Formula & Symmetry & Case & Method & Remark & low-frequency dielectric constant & measured \\
\hline
ScZnRhO4 & Imma & +1.5% biaxial strain in the (100) plane & DFT (r2SCAN) & doubtful & 14 & - \\
ScAsS2 & No. 1 & - & DFT (r2SCAN) & - & 12 & - \\
MgLiRbTe2 & No. 119 & - & DFT-PBEsol & - & 10 & - \\
Ca2SrBaO2Te2 & No. 156 & +1.2% (0001) biaxial strain & r²SCAN+D4 & - & 12 & - \\
beta-NaFeO2-type MgSiN2 & - & ε_[100] = -2.4%, uniaxial & DFT (r2SCAN) & - & 8 & unstrained MgSiN2 (Pna21): static permittivity 10 (powder) \\
Ca2CdSe2F2 & P-4m2 & - & DFT (r2SCAN) & - & 13 & - \\
Rb2TeS2 & Cmc21 & +2% biaxial strain in the (001) plane & DFT-PBEsol & doubtful & 12 & - \\
MgLa2GeO6 & R-3 & +3% uniaxial strain along [11-20] & DFT (r2SCAN) & - & 26 & - \\
Zn3MgSe3Te & No. 38 & under biaxial strain of +3% in the (001) plane, other dimensions fixed & DFT (r2SCAN) & - & 10 & - \\
Bi6Cd4O13 & No. 38 & - & DFT (r2SCAN) & - & 27 & - \\
Rb2TeSOF4 & No. 8 & - & r²SCAN+D4 & - & 7 & - \\
VCu3S3Se & No. 160 & +1.5% strain along [11-20], no Poisson relaxation & DFT (r2SCAN) & - & 7 & - \\
tetragonal VLaO4 & No. 141 & at 1.5 GPa & DFT-PBEsol & - & 12 & - \\
Y2LuLaO6 & No. 6 & - & DFT (r2SCAN) & - & 20 & - \\
IrNaCs2Cl6 & No. 225 & ε_[110] = +0.8%, uniaxial & DFT-PBEsol & - & 7 & - \\
TlLa2RbSe4 & No. 187 & - & DFT-PBEsol & - & 15 & - \\